Computed values

BEEF-vdW gives PdY in #62 a volume of 22.8 Å³ per atom. DFT (PBEsol) predicts that ZrSi2O6 in #5 has a volume of 15.6 Å³ per atom. DFT (r2SCAN) predicts that BiNbO4 in P-1 (+1% biaxial strain in the (010) plane) has a volume of 13.9 Å³ per atom. Measurements on unstrained BiNbO4 (P-1) find a volume of 13.55 Å³/atom (diffraction). MS-B86bl gives PbZnSe2 in P4/mmm a volume of 24.8 Å³ per atom.